Calculated properties

With r2SCAN meta-GGA, we obtain for the (110) surface of BaMg12Cd3Te16 (I-43m) a surface energy γ of 0.32 J m-2. With r2SCAN meta-GGA, we obtain for BaMg2N2 (P-3m1) a B_0 of 92 GPa. Calculations on monoclinic silver orthovanadate with DD-r2SCANH with spin-orbit coupling yield a bandgap difference (lowest direct − fundamental, DD-r2SCANH) of 0.43 eV. With r2SCAN meta-GGA, we obtain for CdCu2S3SeSi(001) surface (Cm) (remark: may be polar) a surface energy γ of 0.99 J m-2. With r2SCAN meta-GGA, we obtain for Ag2CdGeSe4 (I-4) a magnetic moment of 0.00 μB per atom. Calculations on interstitial Cu in Ag2GeO3 (P212121) with the study of a defect (r2SCAN, against HSE06's band edges) yield a defect formation energy E_f (E_F at midgap, most favorable chemical potentials) of 1.57 eV and an energy to form the interstitial from its elemental reservoir at a mid-gap Fermi level of 0.35 eV. With r2SCAN+rVV10, we obtain for kesterite copper magnesium tin selenide (remark: no self-trapped carrier was found) a hole self-trapping energy of 0.00 eV. With r2SCAN meta-GGA, we obtain for OsTi5(110) surface (Cmmm) a surface energy γ of 2.23 J m-2. Calculations on BaCrReO6 (P312) with r2SCAN+U yield a V/N of 14.7 Å³/atom. With HSE06 hybrid DFT, we obtain for N3TaTh (Pnma) a calculated minimum direct band gap of 1.53 eV and a calculated E_g^SOC of 1.43 eV. Calculations on Tl2BiSbTe4 (P2/m) with r2SCAN+rVV10 yield a shear modulus μ of 21 GPa and a tensile modulus of 53 GPa. With revTPSS, we obtain for interstitial O (O_i) in CHfTa (Pnma) a binding energy E_b of one inserted O atom of 4.17 eV, a relaxation volume of one O interstitial of 0.7 Å^3 and a change in the cell's net magnetic moment due to a single oxygen interstitial of 0.00 μ_B. With r2SCAN meta-GGA, we obtain for Cs2Ga2O7Sb2 (P-3m1) a formation energy of -1.83 eV/atom. With r2SCAN meta-GGA, we obtain for Hf6Pd7Al16 (Fm-3m) a density of 8.00 g/cm3, a formation energy with respect to competing phases of -28 meV per atom, a crystal binding energy relative to isolated atoms of 5.04 eV/atom and a density of states at the Fermi level of 0.22 per eV per atom. With HSE06 hybrid DFT, we obtain for perovskite dysprosium orthochromite (remark: 4f levels left out) a calculated minimum direct band gap of 4.51 eV. Measurements on DyCrO3 (Pnma) find an optical gap of 3.28 eV (from a Tauc plot for a direct gap, at an unstated temperature, by diffuse reflectance, on a powder). With r2SCAN meta-GGA, we obtain for the (101) surface of Sc2Zr3Ge4 (Pnma) an E_vac − E_F of 4.06 eV.